Calculated properties

Compound	Symmetry	Case	Functional	Volume per atom [Å³/atom]	experimental value
A15 InNb3	-	pressurized to 3 GPa	DFT (PBEsol)	18	InNb3 (Pm-3n) at ambient pressure: volume = 18.64 Å³/atom (diffraction)
orthorhombic K2Na2Te4Ti	C222, orthorhombic	(100) plane strained biaxially by +2%	DFT (r2SCAN)	42	-
cubic Ba3CaO4	Pm-3m, cubic	-	DFT (PBEsol)	19	-
tetragonal Pt4Ti3	I4/mmm, tetragonal	uniaxial [100] strain of +1.6%	DFT (PBEsol)	16	-
rhombohedral Cd3MgSeTe3	R3m, rhombohedral	-	DFT (r2SCAN)	33	-
tetragonal Cd2S4SeZn3	I-4m2, tetragonal	-	r2SCAN+D4	22	-
orthorhombic B2FeV	Amm2, orthorhombic	pressurized to 10 GPa	SOGGA11	9	-
rhombohedral Ge4Pb3S3Se4	R3m, rhombohedral	-	BEEF-vdW	26	-
hexagonal titanium arsenide	P63/mmc, hexagonal	-	LAK	18	-
orthorhombic BaMgSrTe3	Cmcm, orthorhombic	-	DFT (PBEsol)	35	-
Al2STe2	Imm2	-	HISS	29	-
TaRu	Cmmm	-	DFT (LDA)	15	TaRu (P4/mmm): volume = 15.79 Å³/atom (diffraction)
triclinic Ag2BGaSSe3	P1, triclinic	(001) plane strained biaxially by +1%	DFT (r2SCAN)	21	-
orthorhombic MoV2W	Pmmm, orthorhombic	-	DFT (PBEsol)	14	-
rhombohedral AsOYZn	R-3m, rhombohedral	-	DFT (r2SCAN)	17	-
germanium	-	-	Tersoff (force field)	23	volume = 22.63 Å³/atom (diffraction)